Task: estimate the optB88-vdW result for Hg5Se4Te (I-4m2) (+1.5% uniaxial strain along [100]).
Answer: V/N 33 Å³ per atom

In the lab, unstrained ZnSnF6 (R-3) shows a volume of 13.55 Å³/atom (diffraction).
Q: What does SevenNet-0+D3(BJ) (machine-learned potential) give for monoclinic ZnSnF6 (No. 6) (+1% biaxial strain in the (100) plane)?
A: The V/N is 13 Å³ per atom.

Q: What does PBE give for rhombohedral Y2ZnP2Br2 (No. 160)?
A: The V/N is 28 Å³ per atom.

Task: estimate the PBE result for tetragonal Ir3PtNiSi5 (No. 99).
Answer: V/N 13 Å³ per atom

Q: What does PBE give for PtAu (Pm-3m)?
A: The V/N is 17 Å³ per atom.

Q: What does PBE give for orthorhombic FeCoNi2 (No. 25) (+1% uniaxial strain along [001])?
A: The V/N is 11 Å³ per atom.

Measurements on C (Fd-3m) find a volume of 5.67 Å³/atom (293 K, diffraction).
Q: What does revPBE give for C (Ia-3)?
A: The V/N is 6 Å³ per atom.

Q: What does EAM (force field) give for orthorhombic FePt3Ni2 (No. 47) (+0.5% biaxial strain in the (001) plane)?
A: The V/N is 13 Å³ per atom.